Calculated properties

According to RPBE, a 2D sheet of chromic chloride has an ionization potential of 6.67 eV. At the PET-OMAD-S (machine-learned potential) level, TiW<sub>6</sub> in Fmmm ((001)-plane biaxial strain: +2.4%, cell clamped out of plane) shows an energy relative to the unstrained cell of 31.34 meV/atom and a mean in-plane stress, positive in tension of 12.66 GPa. According to AM05, rock-salt columbium carbide in Fm-3m has an elastic constant C44 of 176.7 GPa, a Poisson's ratio (Hill average) of 0.225, a longitudinal speed of sound in a polycrystal of 8.852 km/s, a transverse speed of sound in a polycrystal of 5.273 km/s and an elastic Debye temperature of 780.9 K. Experiment gives it a C44 of 150 GPa (rock salt, single crystal), a Poisson's ratio of 0.229 and a Debye temperature of 742 K (from elastic constants, per gram-atom of alloy). At the PET-OMAD-S (machine-learned potential) level, InGaO<sub>3</sub> in Cm (-3% [010] uniaxial strain) shows a volume of 11.8 Å³/atom. Experiment gives unstrained InGaO3 (P63/mmc) a volume of 11.42 Å³/atom (diffraction). According to rev-vdW-DF2, Sn<sub>3</sub>Ge<sub>2</sub>C in P3m1 has a volume of 23.4 Å³/atom. According to GGA-PBE, 2H-ScCuO2 in P63/mmc (-0.8% biaxial strain in the (0001) plane) has an energy relative to the unstrained cell of 1.347 meV/atom and a mean in-plane stress, positive in tension of -1.799 GPa. At the rev-vdW-DF2 level, NiZnO<sub>4</sub> in Amm2 shows a density of states within about 0.2 eV of the Fermi level of 0.490 states/eV per atom. At the GGA-PBE level, Si<sub>6</sub>GeC<sub>5</sub> in P31m (+3% axial strain along [11-20] at fixed cross-section) shows a hole mass (harmonic mean over directions) of 0.519 m_e, an energy relative to the unstrained cell of 11.80 meV/atom and a uniaxial stress, positive in tension of 10.63 GPa. According to PET-MAD-S 1.6 (machine-learned potential), TaNb<sub>5</sub>AsP<sub>5</sub> in Cm (remark: without LO-TO splitting) has a highest zone-center phonon of 382 cm-1. According to PW91, HfPt<sub>6</sub>Si<sub>6</sub> in P6/mmm (at p = 10 GPa) (remark: doubtful) has a density of states within about 0.4 eV of the Fermi level of 0.434 states/eV per atom. According to GGA-PBEsol, NdPd2Si2 in I4/mmm (+1.6% biaxial strain in the (001) plane) (remark: doubtful: the run may have ended in a false, metastable or unconverged electronic or spin state) has a density of states within about 0.2 eV of the Fermi level of 1.980 states/eV per atom, a spin polarisation near the Fermi level of 70.23 %, a largest spin moment on one atom of 3.015 μB and an energy relative to the unstrained cell of 15.95 meV/atom. According to r²SCAN, K<sub>2</sub>Sn<sub>2</sub>Se<sub>5</sub> in C2/c (at p = 4.5 GPa) has an electron effective mass of 0.41 m_e.